Compound  Space group  Case  Method  Result  measured
BeMg3Te4  Cm  -1.5% uniaxial strain along [010], other dimensions held  GGA-PBEsol  calculated smallest direct gap 2.212 eV  -
AlBP₂  P3m1, #156  +1% uniaxial strain parallel to [11-20]  HSE  calculated smallest direct gap 2.018 eV  -
Zn₃STe₂  Cmc2₁, #36  -  HISS  calculated smallest direct gap 2.969 eV  -
PtSnS₃Se  Cm, #8  -  DD-PBE0  calculated smallest direct gap 1.751 eV  -
GaIn₃P₄  P-4m2, #115  -  mTASK  calculated smallest direct gap 1.973 eV  In0.75Ga0.25P (P63mc): band gap = 1.6 eV (nanostructure, 10 K, photoluminescence assigned to band-to-band emission)
YZnPO  R-3m  +6.75% shear strain between [1-100] and [11-20]  mBEEF  calculated smallest direct gap 1.732 eV  -
4H-SiC  P6₃mc, #186  -2.4% (0001) biaxial strain  DFT-LDA  calculated smallest direct gap 3.202 eV  unstrained SiC (3C, F-43m): smallest direct gap = 5.8 eV (X5v-X1c critical point transition, assigned with band calculation, reflectivity)
YSc2In2N5  R-3m  -2.25% biaxial strain in the (0001) plane  HSE  calculated smallest direct gap 2.803 eV  -
Ca₅SrS₆  C2/m, #12  -  HSE12+SOC  calculated smallest direct gap 4.377 eV; hole mass (harmonic mean over directions) 0.513 m_e  -
CdHgS2  I-42d  +0.5% biaxial strain in the (100) plane  RS-DDH  calculated smallest direct gap 1.124 eV  -
CdHgC4N4S4  I-4  -  DD-RSH-CAM  calculated smallest direct gap 5.138 eV  band gap = 3.27 eV
LaCaS₂F  P4/nmm, #129  -  HISS+SOC  calculated smallest direct gap 1.247 eV; hole mass (harmonic mean over directions) 1.226 m_e  -
GePb2Si2C4Sn  P1  +1% uniaxial strain along [001]  DD-PBE0  calculated smallest direct gap 0.899 eV  -
gamma-CuBr  -  under 1 GPa  AM05  calculated smallest direct gap 0.507 eV  CuBr (cubic, F-43m) at ambient pressure: band gap = 2.94 eV (300 K, direct)
Bi3AsSe3Te3  R3m  on the lattice of Bi3SbSe3Te3  vdW-DF-cx  calculated smallest direct gap 0.455 eV  -
PoGa₂S₄  I4/m, #87  -  r²SCAN  calculated smallest direct gap 2.332 eV  -